DFT results

[PET-OMAD-S (machine-learned potential)] ZnSe: Voigt–Reuss–Hill shear modulus = 27.78 GPa, aggregate Young's modulus Y (VRH) = 72.56 GPa, energy relative to wurtzite = -3.16 meV per atom, Poisson's ratio from the Hill-averaged bulk and shear moduli = 0.306, longitudinal sound velocity v_l (polycrystalline) = 4.308 km/s, isotropic aggregate V_S = 2.277 km/s; vs experiment: shear modulus = 29.1 GPa, Young's modulus = 70 GPa (polycrystal, CVD), Poisson's ratio = 0.28 (zinc blende), longitudinal speed of sound = 4.58 km/s, transverse speed of sound = 2.46 km/s
[DFT (PBEsol)] hcp Re in P63/mmc (remark: doubtful): mean Fermi speed = 5.164 10⁵ m/s
[PBE+D3(BJ)] Na2LiF3 in Immm: effective mass of electrons = 0.62 m₀
[r2SCAN meta-GGA] GaBP2 in P-4m2: effective mass of electrons = 0.26 m₀
[r2SCAN meta-GGA] HfTa2C3 in I4/mmm: density of states N(E) averaged over approximately E_F ± 0.2 eV = 0.275 states/eV per atom, Voigt–Reuss–Hill shear modulus = 224.4 GPa, aggregate Young's modulus Y (VRH) = 541.4 GPa, single-crystal elastic constant C11 = 584.4 GPa, single-crystal elastic constant C12 = 207.2 GPa, single-crystal elastic constant C13 = 125.4 GPa
[DFT (PBE)] TaNb2 in I4/mmm: density of states N(E) averaged over approximately E_F ± 0.2 eV = 1.417 states/eV per atom, mean Fermi speed = 4.763 10⁵ m/s, Voigt–Reuss–Hill shear modulus = 46.58 GPa, aggregate Young's modulus Y (VRH) = 128.6 GPa, single-crystal elastic constant C11 = 262.1 GPa, single-crystal elastic constant C12 = 135.8 GPa
[DFT (PBE)] PbCdSe2 in R-3m: effective mass of electrons = 0.20 m₀
[DFT (PBE)] Pt2Ga3 in P-3m1, keeping the Ni2Ga3 lattice: computed energy gap = 0.00 eV
[DFT (PBEsol)] Pt in Fm-3m, +1.2% shear strain between [110] and [001]: room-temperature resistivity = 8.2 micro-ohm cm; vs experiment: unstrained Pt (Fm-3m): resistivity = 9.83 μΩ cm (annealed)
[PET-OMat-S+D3(BJ) (machine-learned potential)] B4PAsSb2 in I-42m: average volume per atom = 15.0 Å³/atom
[DFT (PBEsol)] fluorite CdF2 in Fm-3m (remark: without LO-TO splitting): highest phonon wavenumber at q = 0 (without LO–TO splitting) = 304 cm-1; vs experiment: highest zone-centre phonon = 315 cm⁻¹ (300 K, Raman scattering)
[DFT-LDA] MoWC2 in Pmm2, superlattice with a 1 + 1 repeat: computed energy gap = 0.00 eV; vs experiment: MoWC2 (hexagonal, P-6m2): band gap = 0 eV (a metal, no gap)
[MACE-MPA-0 (machine-learned potential)] WVC2 in P-4m2: single-crystal elastic constant C44 = 19.03 GPa, Poisson's ratio from the Hill-averaged bulk and shear moduli = 0.429, longitudinal sound velocity v_l (polycrystalline) = 4.957 km/s, isotropic aggregate V_S = 1.746 km/s, Debye temperature from elastic wave velocities = 259.8 K
[DFT (PBEsol)] 3R-CaSi2: heat of formation = -0.42 eV atom⁻¹; vs experiment: CaSi2 (6-layer polytype, R-3m): formation enthalpy = -113.4 kJ/mol (powder, 298 K, Knudsen effusion mass spectrometry and microbalance)
[DFT (PBEsol)] AlB2-type YB2, under biaxial strain of +0.75% in the (10-10) plane: room-temperature resistivity = 13.4 micro-ohm cm; vs experiment: unstrained YB2 (P6/mmm): resistivity = 39 μΩ cm (298 K)
[r2SCAN meta-GGA] O3-type NaCoO2, under biaxial strain of +0.5% in the (0001) plane: relative change in the (0001) interplanar spacing = -0.301 %